crystal, symmetry, system, functional, result, experimental value
layered hexagonal AlN, P63/mmc, "(10-10) surface, 11.5 Å film", DFT (PBE), electron affinity 2.90 eV, "AlN (phase not stated): electron affinity = 1.9 eV (clean surface, approximate)"
MnNiAl2, P4/mmm, -, DFT (PBE), net moment 0.50 μB/atom, "Ni0.5Mn0.5Al (alloy, Pm-3m): saturation moment per atom = 0.385 μB (4 K, vibrating sample magnetometry)"
Mg₂CdZnO₄, "P3m1, No. 156", "(112̄0) face, 6.6 Å thick", DFT (PBEsol), calculated band gap 1.76 eV, -
LiCl, Immm, "neutral Li interstitial, under +1.6% of biaxial strain in the (110) plane, 32-atom cell, Cl-rich", SevenNet-l3i5 (machine-learned potential), defect formation energy 3.56 eV, -